LDA run on AuIn₃P₂Te₂ (P4̄m2, #115) finished: atomic volume = 28.4 Å3/atom
PET-OMat-S (machine-learned potential) run on Pb₂MgSe₃ (Immm, #71) finished: atomic volume = 27.1 Å3/atom
r2SCAN run on Sc₅GaTe₄ (I4/m, #87), pressure: 1 GPa finished: atomic volume = 24.5 Å3/atom
r²SCAN+rVV10 run on Mo2CrRuN4 (P-3m1), P-3m1 order with 9% unlike pairs finished: atomic volume = 9.5 Å3/atom
r2SCAN run on Pb2Ti2O5 (Pmmm) finished: atomic volume = 13.5 Å3/atom
PET-OMat-S (machine-learned potential) run on Rb₃TlNa₂Li₂Te₄ (Fmm2, #42) finished: atomic volume = 34.9 Å3/atom
PBEsol run on Ta₂TiNb₁₂ (I4/m, #87), under uniaxial strain of -0.75% in the [001] direction finished: atomic volume = 17.4 Å3/atom
PBEsol run on BAlPSb (I2₁2₁2₁, #24) finished: atomic volume = 18.9 Å3/atom
HSE06+D3(BJ) run on TaNb₅C₃Se₆ (Cm, #8) finished: atomic volume = 16.1 Å3/atom
SevenNet-l3i5 (machine-learned potential) run on Ag₃TlZrS₄ (P4̄3m, #215), biaxial ε∥ = -1%, (001) plane finished: atomic volume = 28.3 Å3/atom
PBEsol run on Zr5Ru4In (P4/mmm), -2.4% uniaxial strain along [100] finished: atomic volume = 17.7 Å3/atom
rSCAN run on C₃Si (Pmma, #51) finished: atomic volume = 8.0 Å3/atom
PBEsol run on SnSi4Ge4C (Cm), +2.25% biaxial strain in the (100) plane finished: atomic volume = 20.5 Å3/atom
r2SCAN run on Ca3RuS6 (R-3c) finished: atomic volume = 22.1 Å3/atom
r2SCAN run on ScZn3AlO6 (R3m), at 1.5 GPa finished: atomic volume = 11.1 Å3/atom
PET-OMAD-S (machine-learned potential) run on NiAs-type titanium(II) telluride, pressure: 1.5 GPa finished: atomic volume = 20.2 Å3/atom [measured: TiTe (P63/mmc) at ambient pressure: volume 20.34 Å³/atom (diffraction)]